As measured, the (111) surface of Cu2O (Pn-3m) has an ionisation energy of 5.54 eV (cuprite, simple cubic, (111) face, 300 K, photoemission with 6 eV laser light). A (111)-oriented surface of cuprite (red copper oxide) (d_slab = 4.9 Å) was studied in PBE+D3, where its ionization potential (IP) equals 5.3 eV.
Within DFT-PBE, a (0001)-oriented slab of lanthanum trichloride (around 9 Å in thickness) is found to have an ionization potential (IP) of 7.2 eV.
Within LAK, an atomically thin sheet of 12R-plumbous iodide (2-layer) is found to have an ionization potential (IP) of 6.5 eV.
A (112̄0)-oriented slab of caesium hexafluorobismuthate (~8 Å thick, outermost F replaced by Cl) was studied in HSE06@PBE, where its ionization potential (IP) equals 9.6 eV.
The (010) surface of TiGeO4 (Cmmm) (6.4 Å film) was studied in DFT-PBEsol, where its ionization potential (IP) equals 7.9 eV.
Within HSE06@PBE, a sheet of 2H-WSSe (P63mc) (2 layers) (remark: doubtful) is found to have an ionization potential (IP) of 5.9 eV.
Experimentally, HgTe (F-43m) has an ionisation energy of 5.5 eV (photoelectric threshold). Within HSEsol, a (110)-oriented surface of zincblende mercury(II) telluride (d_slab = 7.1 Å) is found to have an ionization potential (IP) of 5.5 eV.
A (112̄0)-oriented surface of rhombohedral GaInPSb (R3m) (d_slab = 6.4 Å) was studied in HSE06+D3(BJ), where its ionization potential (IP) equals 5.3 eV.
An atomically thin sheet of triclinic Sb₈Se₅STe₆ (P1) (layer number N = 1) was studied in PBE+D3(BJ) (remark: doubtful), where its ionization potential (IP) equals 5.5 eV.
Within HSE06@PBE, a (112̄0)-oriented surface of hexagonal YSeH (P6̄m2) (d_slab = 3.8 Å) is found to have an ionization potential (IP) of 6.2 eV.
Within DFT-PBEsol, the (100) surface of In3GaTe2Se2 (C2) (8.2 Å film) (remark: doubtful: the cells may differ in a second way, such as a distortion that only some of them made, so their differences needn't come from the stated change) is found to have an ionization potential (IP) of 4.9 eV.
A (100)-oriented surface of orthorhombic Ag₂GeS₃ (Cmc2₁) (d_slab = 5.8 Å) was studied in DFT-r2SCAN, where its ionization potential (IP) equals 5.8 eV.
A (112̄0)-oriented surface of trigonal GeSi₂ (P3m1) (hydrogen-terminated film, 7.8 Å thick) was studied in DFT-PBEsol, where its ionization potential (IP) equals 4.6 eV.
Within DFT (LDA), an atomically thin sheet of CrCoCl₆ is found to have an ionization potential (IP) of 6.5 eV.
A (112̄0)-oriented surface of rhombohedral GaBAsSb (R3m) (d_slab = 7.6 Å) was studied in PBE+D3(BJ), where its ionization potential (IP) equals 4.8 eV.
A sheet of Bi2Te3 was studied in SCAN, where its ionization potential (IP) equals 5.5 eV.